Simulation summary

At the DFT (PBEsol) level, an Al substitutional on Si (next to 3 C) in GeSi₃C₃Sn [P3m1] (sublattice concentration 1/12) shows a lattice constant a of 3.360 Å, a lattice constant c of 11.51 Å, a mean distance from the doped site to its 3 nearest neighbours of 2.075 Å and a change in volume per atom of 0.560 %.
At the r2SCAN+D3(BJ) level, a P substitutional on S (next to 3 Sn) in TiSnS₂Te₂ [P3m1] (sublattice concentration 1/8) shows a lattice constant a of 3.717 Å, a lattice constant c of 12.84 Å, a mean distance from the doped site to its 3 nearest neighbours of 2.548 Å and a change in volume per atom of -0.315 %.
At the DFT (r2SCAN) level, a Zr substitutional on Bi in Na₃BiO₄ [P2/c] (sublattice concentration 1/4) shows a lattice constant a of 5.807 Å, a lattice constant b of 6.690 Å, a lattice constant c of 5.658 Å, a mean distance from the doped site to its 6 nearest neighbours of 2.119 Å and a change in volume per atom of -0.012 %.
According to DFT (PBEsol), WMo₅ [P2/m] has a lattice constant a of 2.717 Å, a lattice constant b of 4.437 Å, a lattice constant c of 7.675 Å, a density of 11.91 g/cm³, a mean distance to the nearest neighbour of 2.711 Å and a β of the conventional cell of 90.08 °.
At the DFT (r2SCAN) level, thortveitite-type In2Ge2O7 [C2/m] shows a lattice constant a of 6.702 Å, a lattice constant b of 8.839 Å and a lattice constant c of 4.956 Å. In experiments on In2Ge2O7 (C2/m), a = 6.647, b = 8.773, c = 4.918 Å (300 K, X-ray diffraction, on the paper's own axes).
According to DFT (PBE), Zn substituting for In in zinc-blende InSb [F-43m] (1 in 16) has a lattice constant a of 6.604 Å, a mean distance from the doped site to its 4 nearest neighbours of 2.694 Å and a change in volume per atom of -1.615 %.
At the DFT (PBEsol) level, S-phase MgCuAl₂ shows a lattice constant a of 3.955 Å, a lattice constant b of 9.220 Å, a lattice constant c of 7.106 Å, a density of 3.635 g/cm³, a mean distance to the nearest neighbour of 2.528 Å and a shortest distance between two atoms of 2.494 Å. Experiment gives it a = 4.012, b = 9.265, c = 7.124 Å (diffraction, on the paper's own axes).
At the DFT (PBEsol) level, a P substitutional on S in Mg₂SSe [C2/m] (biaxial ε∥ = -2.4% in (11-20) ({110} in cubic indices), 1/9 substitution) shows a lattice constant a of 6.354 Å, a lattice constant b of 3.842 Å, a lattice constant c of 6.357 Å, a mean distance from the doped site to its 6 nearest neighbours of 2.609 Å and a change in volume per atom of 0.801 %.
According to DFT (PBEsol), Cd₂SSe [R3m] (biaxial ε∥ = -3% in (0001) ∥ {111}_cubic) has a lattice constant a of 4.086 Å and a lattice constant c of 21.13 Å.
At the DFT (PBEsol) level, fluorite-type AuIn₂ shows a lattice constant a of 6.523 Å. Experimentally, it has a = 6.51 Å (CaF2 type).
At the DFT (r2SCAN) level, Ga3AlS6 [R3] shows a lattice constant a of 6.115 Å and a lattice constant c of 16.59 Å.
According to PBE+D3(BJ), an In substitutional on Sn in SnMoS₄ [P-6m2] (11.1% In substitution) has a lattice constant a of 3.366 Å, a lattice constant c of 11.87 Å, a mean distance from the doped site to its 6 nearest neighbours of 2.580 Å and a change in volume per atom of -0.172 %.